Simulation summary

chalcopyrite AgGaTe2
functional: r2SCAN meta-GGA
calculated bandgap energy: 0.74 eV
experiment: band gap = 1.32 eV (chalcopyrite, direct)

GeZrTiO6 [P3m1, no. 156]
functional: r2SCAN meta-GGA
calculated bandgap energy: 1.94 eV

CdSnO2 [P4/nmm, no. 129], at p = 1 GPa
functional: optB88-vdW
calculated bandgap energy: 1.09 eV

ordered MoSe1.5Te0.5 [P3m1, no. 156]
functional: DFT-LDA
calculated bandgap energy: 0.53 eV
experiment: MoSe1.5Te0.5 (alloy, P63/mmc): optical gap = 1.42 eV (1 layer, photoluminescence peak)

Pb2HfZrO6 [I4mm, no. 107], at p = 5 GPa
functional: HSE06 hybrid DFT
calculated bandgap energy: 3.22 eV

Ba2TiSnO6 [P4mm, no. 99]
functional: PBE0
calculated bandgap energy: 4.83 eV

Ga2AlB2N5 [Imm2, no. 44], -2.4% (001) biaxial strain
functional: HSE06@PBE
calculated bandgap energy: 4.02 eV

HfW3O8 [P2/m, no. 10]
functional: HSE06 hybrid DFT
calculated bandgap energy: 0.00 eV

Ru3ZrN4 [C2/m, no. 12]
functional: r2SCAN meta-GGA
calculated bandgap energy: 0.00 eV

Cs4SeS4 [P-43m, no. 215], ε_biax = +4.5% in the (111) plane, all other strains zero
functional: PBEsol+D3(BJ)
calculated bandgap energy: 1.44 eV

ordered Cd0.5Zn0.5S [P-4m2, no. 115], ε_biax = +1% in the (110) plane, all other strains zero
functional: GW (G0W0@PBE)
calculated bandgap energy: 2.10 eV

Ba2InTaO6 [P4/mmm, no. 123], ε_biax = -1.5% in the (110) plane, all other strains zero
functional: HSE06@PBE
calculated bandgap energy: 2.12 eV

TaNb3N4 [Pmm2], -0.5% biaxial strain in the (001) plane
functional: AM05
calculated bandgap energy: 0.00 eV

CuSbPCl [P3m1, no. 156], -2.25% (0001) biaxial strain
functional: revPBE+D3(BJ)
calculated bandgap energy: 0.39 eV

wurtzite InP, +2.4% strain applied along the [0001] axis
functional: DFT-LDA
calculated bandgap energy: 0.37 eV
experiment: InP (P63mc): band gap = 1.42 eV (nanostructure, 300 K, photoluminescence)

BaCd2P2 [P-3m1, no. 164], +1% (11-20) biaxial strain
functional: PBE0
calculated bandgap energy: 1.81 eV
experiment: unstrained BaCd2P2 (P-3m1): band gap = 1.46 eV (powder, photoluminescence)

NiAgAl2 [R3m, no. 160], -3% (0001) biaxial strain
functional: PW91
calculated bandgap energy: 0.00 eV

CoNiGeSi [P21, no. 4], -0.5% (100) biaxial strain
functional: MS2
calculated bandgap energy: 0.00 eV

GeSi2N4 [Pm, no. 6], +1% (001) biaxial strain
functional: DFT (PBEsol)
calculated bandgap energy: 3.32 eV

6H-CdI2 [P3m1, no. 156]
functional: HSE06 hybrid DFT
calculated bandgap energy: 3.08 eV
experiment: CdI2 (phase not stated): band gap = 3.48 eV

Au2AgBi [P-6m2, no. 187]
functional: r2SCAN meta-GGA
calculated bandgap energy: 0.00 eV

NbMoSSe3 [P3m1, no. 156], +1% (0001) biaxial strain
functional: GFN1-xTB (tight binding)
remark: doubtful: it relaxed to a cell whose proportions differ from the given one's by over 8%
calculated bandgap energy: 0.00 eV

SnGeSiN4 [Cm, no. 8], ε_biax = +1% in the (001) plane, all other strains zero
functional: WC
calculated bandgap energy: 0.99 eV

chalcopyrite CuAlS2, -1% strain applied along the [001] axis
functional: GLLB-SC
calculated bandgap energy: 3.62 eV
experiment: unstrained CuAlS2 (chalcopyrite, I-42d): band gap = 3.5 eV

B2AsSb [P-4m2], +1% biaxial strain in the (001) plane
functional: HSE06 hybrid DFT
calculated bandgap energy: 1.42 eV

Ni3B [Pnma, no. 62], +2.4% strain applied along the [010] axis
functional: DFT-LDA
calculated bandgap energy: 0.00 eV
experiment: unstrained Ni3B (Pnma): band gap = 0 eV (a metal, no gap)

YSc2Ga2N5 [R-3m]
functional: HSE06 hybrid DFT
calculated bandgap energy: 2.06 eV

CaB2PtO6 [R-3], +1.5% biaxial strain in the (10-10) plane
functional: HSE06@PBE
calculated bandgap energy: 3.81 eV

Pd2Au [Immm, no. 71]
functional: DFT (PBE)
calculated bandgap energy: 0.00 eV

cubic Ag2O [Pn-3m, no. 224], -1.6% (110) biaxial strain
functional: revPBE+D3(BJ)
remark: doubtful: the gap is so narrow that the bands may be crossed or inverted
calculated bandgap energy: 0.10 eV
experiment: unstrained Ag2O (Pn-3m): band gap = 1.4 eV

Ca3SSe2 [P-6m2], P-6m2 order with 25% unlike pairs
functional: HSE06@PBE
calculated bandgap energy: 3.03 eV

cubic perovskite PbSnO3
functional: HSE06@PBE
calculated bandgap energy: 2.70 eV
experiment: PbSnO3 (Fd-3m): band gap = 2.8 eV (powder, UV-vis diffuse reflectance)